DFT results

SnSi3 (space group P3m1) (-1.6% uniaxial deformation along [11-20]) was studied in PET-OMAD-S (machine-learned potential), where its atomic volume equals 23.1 A^3/atom. Within WC, Nb2CN (space group R-3m) (+1.6% uniaxial strain along [0001], other dimensions held) is found to have an electronic density of states near the Fermi level (within about 0.2 eV) of 0.314 states/eV per atom and an average band velocity magnitude at EF of 7.166 10⁵ m/s. As measured, WS2 (R3m) has a volume of 17.74 Å³/atom (diffraction). Within DFT (LDA), 3R-tungsten(IV) sulfide is found to have an atomic volume of 17.2 A^3/atom. Ni3Sn2Bi2 (space group Cm) was studied in MACE-MPA-0 (machine-learned potential), where its atomic volume equals 19.9 A^3/atom. In the lab, unstrained Cs2MnSnTe4 (Fddd) shows a volume of 41.67 Å³/atom (diffraction). Cs2MnSnTe4 (space group Fddd) (+2.4% uniaxial deformation along [010]) was studied in BLYP, where its atomic volume equals 47.0 A^3/atom. Within r²SCAN+D3(BJ), GeC (germanium carbide) (space group P6_3/mmc) (remark: without LO-TO splitting) is found to have an ω_max(Γ) of 869 cm^-1. Within DFT-PBE, Zn5S4Se (space group R3m) (remark: doubtful: it includes the strain energy of another functional's geometry) is found to have an enthalpy of formation of -0.77 eV/atom. TaGeSi (space group P3_212) ((11-20) in-plane biaxial strain of +2%) was studied in MACE-MPA-0 (machine-learned potential), where its atomic volume equals 15.7 A^3/atom. Fe5Co (space group P-3m1) was studied in DFT-PBE, where its atomic volume equals 11.0 A^3/atom. TaWNi6 (space group P-6m2) ((0001) in-plane biaxial strain of -1.6%) was studied in EAM (force field), where its atomic volume equals 11.5 A^3/atom. SnGe3O8 (space group Cmmm) (-3% uniaxial deformation along [001]) was studied in PET-MAD-S 1.6 (machine-learned potential), where its atomic volume equals 9.9 A^3/atom. Experimentally, AlAs (F-43m) has a band gap of 2.17 eV (300 K, indirect). Within rev-vdW-DF2, AlAs (aluminium arsenide) (space group P6_3/mmc) is found to have a calculated band-gap energy of 0.21 eV. Within SCAN, YInGeMoS8 (space group I-4m2) (remark: doubtful) is found to have an electronic density of states near the Fermi level (within about 0.4 eV) of 0.193 states/eV per atom. Zn2SeTe (space group P3m1) was studied in Stillinger-Weber (force field), where its Voigt–Reuss–Hill shear modulus equals 32.72 GPa, its Young's modulus (Voigt–Reuss–Hill average) equals 86.13 GPa, its C11 equals 132.3 GPa, its C12 equals 63.27 GPa, its C13 equals 49.14 GPa and its C33 equals 118.7 GPa. Within DFT (LDA), Ni2InSb (space group P2_1) (at 16 GPa) is found to have an atomic volume of 14.2 A^3/atom. Within DFT-r2SCAN, ZrCoBi (space group F-43m) (+1.5% uniaxial deformation along [110]) is found to have a calculated direct band gap of 1.845 eV. In the lab, unstrained LaCl3 (P63/m) shows a highest zone-centre phonon of 217 cm⁻¹ (Raman scattering). Within DFT-PBEsol, hexagonal lanthanum trichloride ((0001) in-plane biaxial strain of -1.6%) (remark: without LO-TO splitting) is found to have an ω_max(Γ) of 257 cm^-1. Within DFT-PBEsol, Hf2ZrNbO8 (space group P-4m2) ((001) in-plane biaxial strain of +1.2%) is found to have an E_strained − E_unstrained of 5.484 meV atom⁻¹ and a direction-averaged in-plane stress σip (positive for tension) of 7.039 GPa. CdHgTe2 (space group P-4m2) (-1% biaxial strain in the (100) plane) was studied in DFT-PBEsol, where its c-axis lattice parameter equals 6.425 Å, its density ρ equals 6.920 g/cm^3, its average nearest-neighbor distance ⟨dNN⟩ equals 2.805 Å, its shortest center-to-vertex distance in the Te coordination polyhedron equals 2.801 Å, its largest Te–ligand distance in the first coordination shell equals 2.815 Å and its perpendicular strain ε⊥ along the (100) normal equals 0.991 %. Within DFT-r2SCAN, ZnSnO3 (zinc tin trioxide) (space group Pnma) is found to have a density ρ of 6.971 g/cm^3, an average nearest-neighbor distance ⟨dNN⟩ of 2.017 Å, a unit-cell edge length a of 5.333 Å, a cell parameter along the b axis of 7.822 Å, a c-axis lattice parameter of 5.302 Å and a ⟨dNN⟩ (Zn site, 8-fold coordination) of 2.405 Å. LaScSi2O7 (space group C2) was studied in DFT-PBE, where its bulk modulus B equals 132 GPa. Rb2BrI (space group P4/mmm) was studied in DFT-PBE, where its atomic volume equals 41.1 A^3/atom. Ge3Si5 (space group P3m1) ((0001) in-plane biaxial strain of -3%) was studied in DFT-PBE, where its atomic volume equals 20.6 A^3/atom. Within WC, Ba2SrTi3O9 (space group Pm) ((001) biaxial strain, ε∥ = +2.4%, ε⊥ = 0) is found to have an electron effective mass m* of 0.77 m0.